Simulation summary

At the LAK level, Ag2CuNbO4 (P-6m2) (remark: doubtful: it includes the strain energy of another functional's geometry) shows a ΔH_f of -1.27 eV per atom.
According to PBE, tetragonal MgGeO3 (I4/mcm) (pressure: 7.5 GPa) (remark: doubtful) has a reciprocal of the direction-averaged inverse hole effective mass of 2.030 m0.
At the PBE level, a two-dimensional (2D) nanosheet of Mg2H2O3 (biaxial in-plane strain ε = +3%) shows a strain energy E_s of 11.24 meV per atom and a mean in-plane stress (σ_xx + σ_yy)/2 (negative in compression) of 4.801 N/m.
According to PBE, YNi2B2C (I4/mmm) (-2% uniaxial strain along [001]) has a unit-cell edge length a of 3.571 angstrom, a c-axis lattice parameter of 10.19 angstrom, a ρ of 6.132 g/cm³, a ⟨d_NN⟩ of 1.857 angstrom, a shortest bond length from Y to its first coordination sphere of 2.525 angstrom and a maximum first-shell Y–neighbour separation r_max of 2.525 angstrom. As measured, unstrained YNi2B2C (I4/mmm) has a = 3.533 Å (diffraction).
According to HSE06, Sn5Si7 (P3m1) (+1.6% biaxial strain in the (10-10) plane) has a calculated band-gap energy of 0.18 eV.
According to SevenNet-0 (machine-learned potential), Ta2GeSi3 (C2) has a lowest zone-center optical phonon frequency (negative if imaginary) of 86.29 1/cm.
At the LDA level, monoclinic SnMoSe4 (P2/m) shows a density of electronic states g(E) within roughly 0.2 eV on either side of the Fermi level of 0.582 states/eV per atom.
At the WC level, trigonal Ni7Ge2Si2 (P3m1) shows a density of electronic states g(E) within roughly 0.4 eV on either side of the Fermi level of 0.512 states/eV per atom.
According to PBE, PtNi3AuZn3 (P-4m2) (+0.8% biaxial strain in the (100) plane) has an average volume per atom of 13.5 Å3/atom.
At the PBE level, tetragonal La3FeAl2O9 (P4/mmm) (remark: doubtful: it includes the strain energy of another functional's geometry) shows a ΔH_f of -2.91 eV per atom.
At the PBEsol level, SnPbGe2P2As2 (Cm) shows a density of electronic states g(E) within roughly 0.4 eV on either side of the Fermi level of 0.335 states/eV per atom.
At the MACE-MPA-0 (machine-learned potential) level, HfSnO4 (Cmmm) shows an average volume per atom of 12.7 Å3/atom.
At the PBE level, rock-salt BaO shows a Hill shear modulus of 35.38 GPa, an E_Hill of 90.80 GPa, an elastic modulus C11 of 116.7 GPa, an elastic modulus C12 of 46.43 GPa and an elastic modulus C44 of 35.56 GPa. Measurements on it find a shear modulus of 36 GPa (298 K), a C11 of 121 GPa (rocksalt), a C12 of 50 GPa and a C44 of 34 GPa (NaCl structure).
According to revPBE, TaNbP2 (Pmm2) (+2% uniaxial strain along [010]) (remark: doubtful) has a density of electronic states g(E) within roughly 0.2 eV on either side of the Fermi level of 0.106 states/eV per atom.
At the GFN1-xTB (tight binding) level, β-Ga2O3 ((010) plane strained biaxially by -0.75%) shows a strain energy E_s of 0.965 meV per atom and a direction-averaged in-plane stress σ_ip (positive for tension) of -1.876 GPa.
At the GFN1-xTB (tight binding) level, orthorhombic CaTi2O4 (Cmcm) (+0.8% strain applied along the [010] axis) shows an average volume per atom of 7.6 Å3/atom. In experiments on unstrained CaTi2O4 (Cmcm), the volume is 10.87 Å³/atom (diffraction).
At the MACE-MPA-0 (machine-learned potential) level, orthorhombic Fe5Co2 (Fmmm) (+2.4% biaxial strain parallel to (001), zero out-of-plane strain) shows a strain energy E_s of 20.37 meV per atom and a direction-averaged in-plane stress σ_ip (positive for tension) of 10.94 GPa.
At the PBE level, rhombohedral ZrSi5N8 (R-3m) shows an average electron effective mass of 0.48 m0.
At the PBE+U level, triclinic Sr2Fe2Zn5F18 (P-1) shows a net spin moment of 0.30 Bohr magnetons per atom.
At the PBE level, orthorhombic TaW2MoS8 (Pmm2) shows a density of electronic states g(E) within roughly 0.4 eV on either side of the Fermi level of 0.210 states/eV per atom.
At the MACE-MPA-0 (machine-learned potential) level, tetragonal Ba2HfZrO6 (P4/mmm) (pressure: 3 GPa) shows an average volume per atom of 14.9 Å3/atom.
At the MACE-MPA-0 (machine-learned potential) level, NaSn3 (Pm-3m) (+2.4% uniaxial strain along [001], other dimensions held) (remark: without LO-TO splitting) shows an ω_max(Γ) of 148 1/cm.
According to r²SCAN, Ti3C2 MXene (P63/mmc) has a density of electronic states g(E) within roughly 0.2 eV on either side of the Fermi level of 0.323 states/eV per atom.
According to PBE, trigonal ordered AlAs0.5Sb0.5 (P3m1) has a Hill shear modulus of 32.15 GPa, an E_Hill of 81.00 GPa, an elastic modulus C11 of 102.5 GPa, an elastic modulus C12 of 36.48 GPa and an elastic modulus C13 of 26.63 GPa.
At the LDA level, AlNbAs2Cl2 (P2/m) shows a density of electronic states g(E) within roughly 0.2 eV on either side of the Fermi level of 0.483 states/eV per atom.
According to WC, SnSi7 (P3m1) has an average volume per atom of 21.9 Å3/atom.
According to GFN1-xTB (tight binding), monoclinic In2Ga2N3As (Pm) (-0.75% strain applied along the [100] axis) has a strain energy E_s of 0.279 meV per atom and a uniaxial stress (tension positive) of -0.736 GPa.
At the WC level, orthorhombic KRb3Ni2O4 (Amm2) ((001) plane strained biaxially by +2.4%) (remark: doubtful: it includes the strain energy of another functional's geometry) shows a strain energy E_s of 14.23 meV per atom.
According to optB88-vdW, monoclinic MoReTe4 (C2/m) (+2.4% strain applied along the [010] axis) has a density of electronic states g(E) within roughly 0.4 eV on either side of the Fermi level of 0.427 states/eV per atom.
According to PBEsol, monoclinic Sc2BiFeO6 (Cm) ((001) plane strained biaxially by -1%) has a maximum first-shell Sc–neighbour separation r_max of 2.093 angstrom and an ε_⊥ (normal to the (001) plane) of 0.615 %.
At the PBEsol level, Fe6Co6PtNi (P4mm) (at 8 GPa) shows a calculated band-gap energy of 0.00 eV.
According to r2SCAN+D3(BJ), monoclinic ordered Bi2S1.5Te1.5 (C2/m) (pressure: 3 GPa) has an average volume per atom of 28.9 Å3/atom.